Calculated properties

When TiFeCoSi (F-43m) is measured, the saturation moment per atom is 0.3108 μB (magnetometry). We ran r²SCAN on titanium iron cobalt silicide (TiFeCoSi) in F-43m and found that its maximum local magnetic moment is 1.18 μB, its volume magnetization μ_0M is 0.00 T, its modulus of the electron spin polarization P(E_F) is 0.00 % and its ferromagnetic stabilization energy relative to the lowest competing magnetic order is -32 meV per magnetic atom.
When zirconium ruthenium antimonide (Zr5RuSb2) in I4/mcm is calculated with r²SCAN, the ΔH_f is -0.66 eV atom⁻¹.